compound  symmetry  functional  remark  result  experiment
Ag1 Ca1 F6 La1  P-6, no. 174  r²SCAN  -  computed Eg (direct) 4.27 eV  -
Mg2ZnN2  I4/mmm  HSE  -  computed Eg (direct) 3.24 eV; density 2.95 g/cm³; energy above the convex hull of competing phases -16 meV/atom  -
Li1 N2 V1  Pna21, no. 33  HSE  -  computed Eg (direct) 2.68 eV  -
rhombohedral K2Sn2O3  R-3m  r2SCAN+rVV10  -  computed Eg (direct) 1.23 eV  -
O5 S1 Ti1  C2/c, no. 15  HSE  -  computed Eg (direct) 4.33 eV  -
Cu2 Ge1 Mg1 Se4  I-42m, no. 121  HSE  -  computed Eg (direct) 1.25 eV  -
As1 Sc1 Te1  Pnma, no. 62  HSE  -  computed Eg (direct) 0.61 eV; computed band gap with SOC 0.46 eV; density 6.18 g/cm³; energy above the convex hull of competing phases 37 meV/atom  -
Ag2HgGeS4  I-42m  HSE  -  computed Eg (direct) 1.25 eV  -
B1 Nd1 O5 Si1  P31, no. 144  HSE  4f levels left out  computed Eg (direct) 7.27 eV; computed band gap with SOC 7.21 eV  -
orthorhombic CaHfO3  Pnma  r2SCANh  -  computed Eg (direct) 5.94 eV; density 7.00 g/cm³; energy above the convex hull of competing phases -38 meV/atom  -
O6 Pb2 Pt1  Pnnm, no. 58  HSE  -  computed Eg (direct) 0.96 eV  -
Bi4 Ca1 O9  P2/c, no. 13  HSE  -  computed Eg (direct) 2.58 eV; computed band gap with SOC 2.38 eV; density 8.20 g/cm³; energy above the convex hull of competing phases 37 meV/atom  -
Ag2 In2 S5 Zn1  Cm, no. 8  HSE  -  computed Eg (direct) 1.26 eV; density 4.70 g/cm³; energy above the convex hull of competing phases 21 meV/atom  -
SnNb2O6  C2/c  HSE  -  computed Eg (direct) 2.77 eV; computed band gap with SOC 2.65 eV; density 5.69 g/cm³; energy above the convex hull of competing phases -7 meV/atom  band gap = 2.3 eV
I1 O3 Rb1  R3m, no. 160  HSE06+D3  -  computed Eg (direct) 3.94 eV; density 4.82 g/cm³; energy above the convex hull of competing phases -117 meV/atom  optical gap = 4.0 eV (at an unstated temperature), density = 4.471 g/cm³ (305 K)
Cl1 In1 S1  Pmmn, no. 59  HSE  -  computed Eg (direct) 2.62 eV; computed band gap with SOC 2.62 eV  -
LuAgTe2  P3m1  r2SCANh  -  computed Eg (direct) 2.65 eV; computed band gap with SOC 1.65 eV; density 7.20 g/cm³; energy above the convex hull of competing phases 19 meV/atom  density = 8.06 g/cm³ (trigonal, CuScS2 type, X-ray)
CaHf(BO3)2  R-3  HSE  -  computed Eg (direct) 6.99 eV; computed band gap with SOC 6.97 eV  -
Ge1 O1 Pr1  R-3m, no. 166  HSE  4f levels left out  computed Eg (direct) 1.39 eV  -
O4 Sn2 Ti1  P42/mbc, no. 135  r2SCAN0  -  computed Eg (direct) 2.89 eV; density 5.47 g/cm³; energy above the convex hull of competing phases 62 meV/atom  optical gap = 1.5 eV (roughly, the onset of the photovoltage, at an unstated temperature, by surface photovoltage spectroscopy, on a powder)
Ca3BN3  P4/mmm  HSE  -  computed Eg (direct) 1.32 eV  -
Ag2AlBS4  I-4  HSE  -  computed Eg (direct) 3.45 eV  -
Ag2 Al1 Ga1 Te4  I-4, no. 82  HSE  -  computed Eg (direct) 1.59 eV; computed band gap with SOC 1.37 eV  -
CuHgMn2O6  C2/m  r2SCANh  -  computed Eg (direct) 2.33 eV; computed band gap with SOC 1.98 eV; density 5.47 g/cm³; energy above the convex hull of competing phases 32 meV/atom  -